Simulation summary

[EV93] Nb5CrC3N3 (P3m1): theoretical band gap = 0.00 eV
[rev-vdW-DF2] AlN (aluminum nitride) (P63/mmc, No. 194): volume = 15.5 Å³/atom; vs experimental value: AlN (P63mc): volume = 10.43 Å³/atom (diffraction)